[PBEsol] wurtzite cadmium oxide in P63mc: bulk modulus = 103 GPa; vs measured: CdO (Fm-3m): bulk modulus 150 GPa (powder, high-pressure X-ray diffraction)
[r2SCAN] Cu2Al3 in P-3m1, +2% isotropic strain within the (0001) plane: volume = 15 Å³ per atom
[PBEsol] CuAu-ordered GaAlN2 (remark: without LO-TO splitting): highest zone-center phonon = 688 cm⁻¹
[PBEsol] BaScGeH in P-6m2: shear modulus (Hill average) = 28.18 GPa, Young's modulus (Hill average) = 71.15 GPa, Poisson's ratio (Hill average) = 0.262, longitudinal speed of sound in a polycrystal = 4.250 km/s, transverse speed of sound in a polycrystal = 2.413 km/s, elastic Debye temperature = 285.3 K
[PBEsol] NaCl-type scandium bismuthide: density of states within about 0.2 eV of the Fermi level = 0.198 states/eV per atom, mean Fermi velocity = 6.418 10⁵ m/s, shear modulus (Hill average) = 33.85 GPa, Young's modulus (Hill average) = 86.57 GPa, elastic constant C11 = 150.9 GPa, elastic constant C12 = 22.42 GPa
[PW91] Ti2InGe in P63/mmc: calculated band gap = 0.0 eV
[PBEsol] anti-NiAs-type niobium nitride, -1% isotropic strain within the (0001) plane: strain normal to the (0001) plane = 0.560 %
[PBEsol] InB2P3 in I-4m2: volume = 15 Å³ per atom
[PBEsol] GaCu in P3m1: volume = 14 Å³ per atom
[r2SCAN] fluorite-type PtGa2, [110], [001] shear strain component = +3.38% (remark: without LO-TO splitting): highest zone-center phonon = 168 cm⁻¹
[PBEsol] zinc-blende InP in F-43m, -1% uniaxial strain along [111]: lowest optical phonon at the zone centre (negative if imaginary) = 297.4 cm⁻¹
[HSE06] B1 strontium selenide: calculated band gap = 3.0 eV; vs measured: band gap 3.81 eV (NaCl structure, 2 K, indirect, X-Gamma)
[PBE] rock-salt KCl in Fm-3m: volume = 33 Å³ per atom; vs measured: volume 30.94 Å³/atom (diffraction)
[PBEsol] SrMg2N2 in P-3m1, +1.6% isotropic strain within the (0001) plane: lattice constant a = 3.663 Å, lattice constant c = 6.262 Å, density = 3.749 g/cm³, mean distance to the nearest neighbour = 2.299 Å, shortest distance from Mg to its first shell of neighbours = 2.189 Å, longest distance from Mg to its first shell of neighbours = 2.216 Å; vs measured: unstrained SrMg2N2 (P-3m1): a = 3.622, c = 6.359 Å
[PBEsol] Nowotny–Juza lithium zinc phosphide, -0.5% [001] uniaxial strain: energy relative to the unstrained cell = 0.173 meV/atom, uniaxial stress, positive in tension = -0.595 GPa
[CHGNet 0.3.0 (machine-learned potential)] α-zirconium, (0001) biaxial strain, ε∥ = +2%, ε⊥ = 0: energy relative to the unstrained cell = 11.03 meV/atom, mean in-plane stress, positive in tension = 3.399 GPa
[optB88-vdW] Mg4AgAu3Sb4 in P-43m (remark: doubtful: it includes the strain energy of another functional's geometry): formation energy = -0.3 eV per atom
[PBEsol] GePdSi in P4/nmm (remark: without LO-TO splitting): highest zone-center phonon = 409 cm⁻¹
[GFN1-xTB (tight binding)] NaCl-type silver iodide: calculated smallest direct gap = 3.276 eV; vs measured: AgI (P63mc): band gap 2.8 eV
[PBEsol] B1 magnesium sulfide: volume = 17 Å³ per atom; vs measured: volume 17.61 Å³/atom (diffraction)
[LDA] Pb4Te3S in Pm-3m (remark: doubtful: the cell and its end members may not have kept one structure): energy of mixing from PbTe and PbS in the Fm-3m structure = 59.97 meV/atom
[r2SCAN] AlB2-type YB2 in P6/mmm: volume = 12 Å³ per atom; vs measured: volume 11.98 Å³/atom (diffraction)
[PET-OMAD-S (machine-learned potential)] B2 ScCd in Pm-3m (remark: without LO-TO splitting): highest zone-center phonon = 175 cm⁻¹
[Stillinger-Weber (force field)] Cd2ZnSeTe2 in I-4m2: bulk modulus = 49 GPa